DFT results

Nb6CoRh (Pm-3)
functional: hybrid DFT (HSE06)
density of states within about 0.2 eV of the Fermi level: 0.370 states/eV per atom

CoPt2Ni5 (I4/mmm)
functional: DFT-PBEsol
density of states within about 0.2 eV of the Fermi level: 1.381 states/eV per atom
spin polarisation near the Fermi level: -67.60 %
largest spin moment on one atom: 1.861 μB

Pt2ZnSi2 (P-3m1), pressure: 8 GPa
functional: DFT (r2SCAN)
density of states within about 0.2 eV of the Fermi level: 0.268 states/eV per atom
elastic constant C11: -301.6 GPa
elastic constant C12: 773.1 GPa
elastic constant C13: 154.1 GPa
elastic constant C33: 184.0 GPa
elastic constant C44: 42.37 GPa

Nb7Ti (I4/mmm)
functional: LDA (VWN)
density of states within about 0.2 eV of the Fermi level: 1.641 states/eV per atom

bcc Pu
functional: HISS
remark: not the ground state
density of states within about 0.2 eV of the Fermi level: 1.455 states/eV per atom
spin polarisation near the Fermi level: 63.38 %
largest spin moment on one atom: 5.242 μB

Ta3WS6 (R3), +2.4% strain along [11-20], no Poisson relaxation
functional: hybrid DFT (HSE06)
density of states within about 0.2 eV of the Fermi level: 0.400 states/eV per atom

LaMnGe (P4/nmm), uniaxial strain ∥ [001]: -2%
functional: DFT (LDA)
density of states within about 0.2 eV of the Fermi level: 1.147 states/eV per atom
spin polarisation near the Fermi level: -43.73 %
largest spin moment on one atom: 1.387 μB
magnetocrystalline anisotropy (positive for an easy axis): 0.164 meV/atom
magnetocrystalline anisotropy per volume (positive for an easy axis): 1.347 MJ/m³
orbital moment of the most magnetic element: 0.022 μB
observed: unstrained LaMnGe (P4/nmm): ordered moment 2.41 μB (for Mn, 280 K, neutron powder diffraction)

MnIr3Al2 (P-3m1), pressure: 10 GPa
functional: DFT-PBEsol
density of states within about 0.2 eV of the Fermi level: 0.339 states/eV per atom
spin polarisation near the Fermi level: 93.90 %
largest spin moment on one atom: 3.318 μB
magnetocrystalline anisotropy (positive for an easy axis): 0.242 meV/atom
magnetocrystalline anisotropy per volume (positive for an easy axis): 3.003 MJ/m³
orbital moment of the most magnetic element: 0.078 μB

BaIrGa2 (Cmmm)
functional: DFT-PBEsol
density of states within about 0.2 eV of the Fermi level: 0.623 states/eV per atom
energy relative to the Cmcm structure: 94.67 meV/atom

Rh2Co (C2/m), uniaxial strain ∥ [010]: -0.75%
functional: DFT-PBEsol
density of states within about 0.2 eV of the Fermi level: 1.396 states/eV per atom
spin polarisation near the Fermi level: 11.34 %
largest spin moment on one atom: 1.853 μB
energy relative to the unstrained cell: 0.862 meV/atom
uniaxial stress, positive in tension: -2.815 GPa

V2TiSi2C5 (P3m1), +1% (0001) biaxial strain, out-of-plane dimension fixed
functional: DFT-PBEsol
remark: doubtful: the average over energy may be far from the value at the Fermi level itself, and can even change the other way
density of states within about 0.2 eV of the Fermi level: 0.473 states/eV per atom

SrNiCuSi (P63mc), +1.6% uniaxial strain along [11-20]
functional: hybrid DFT (HSE06)
density of states within about 0.2 eV of the Fermi level: 0.335 states/eV per atom

CrB-type NbB, biaxial ε_∥ = +3%, (010) plane
functional: DFT-PBEsol
density of states within about 0.2 eV of the Fermi level: 0.234 states/eV per atom
mean Fermi velocity: 5.482 10⁵ m/s
energy relative to the unstrained cell: 37.59 meV/atom
mean in-plane stress, positive in tension: 17.21 GPa

A15 V3Pt (Pm-3n), biaxial ε_∥ = -1%, (001) plane
functional: DFT (LDA)
density of states within about 0.2 eV of the Fermi level: 1.438 states/eV per atom

PtNiSi (P4/nmm)
functional: WC
density of states within about 0.2 eV of the Fermi level: 0.114 states/eV per atom

Ti2ZnGa (P4/mmm), biaxial ε_∥ = +2.4%, (001) plane
functional: TM
density of states within about 0.2 eV of the Fermi level: 0.852 states/eV per atom
mean Fermi velocity: 2.506 10⁵ m/s
energy relative to the unstrained cell: 4.238 meV/atom
mean in-plane stress, positive in tension: 2.309 GPa